Computed values

K4AgSnBi2 (Pma2)
functional: r2SCAN+rVV10
volume per atom: 36.6 A^3/atom

hexagonal BaAgGa (P-6m2)
functional: r2SCAN+rVV10
volume per atom: 28.4 A^3/atom

monoclinic LaCI (C2/m)
functional: r²SCAN
volume per atom: 29.6 A^3/atom

tetragonal BaPdPtZn2 (I4mm)
functional: LDA
volume per atom: 19.7 A^3/atom

hexagonal SrPt2Zn3 (P6/mmm)
functional: r²SCAN
volume per atom: 18.4 A^3/atom

K4SbTe7 (P-4m2)
functional: r2SCAN+rVV10
volume per atom: 37.2 A^3/atom

tetragonal LiAlSnS4 (I-4)
functional: r²SCAN
volume per atom: 23.4 A^3/atom

Nb9Pd (R-3m)
functional: r2SCAN+rVV10
volume per atom: 17.5 A^3/atom

rhombohedral Ba3GeSeS4 (R3m)
functional: rev-vdW-DF2
volume per atom: 29.6 A^3/atom

monoclinic Mg2RhB6 (C2/m)
functional: r²SCAN
volume per atom: 9.6 A^3/atom

In5Sb (Cmmm)
functional: r2SCAN+rVV10
volume per atom: 27.1 A^3/atom

CsLuO2 (R3m)
functional: r²SCAN
volume per atom: 17.7 A^3/atom

Cs2GeI3Cl (Cmc21)
functional: r2SCAN+rVV10
volume per atom: 43.2 A^3/atom

La2PdSb2 (P-4m2)
functional: r2SCAN+rVV10
volume per atom: 29.8 A^3/atom

AgAuBr2Cl2 (C2/c)
functional: vdW-DF-cx
volume per atom: 25.6 A^3/atom

trigonal Sm2O2Se (P-3m1)
functional: r²SCAN
volume per atom: 18.7 A^3/atom
experiment: volume 18.36 Å³/atom (diffraction)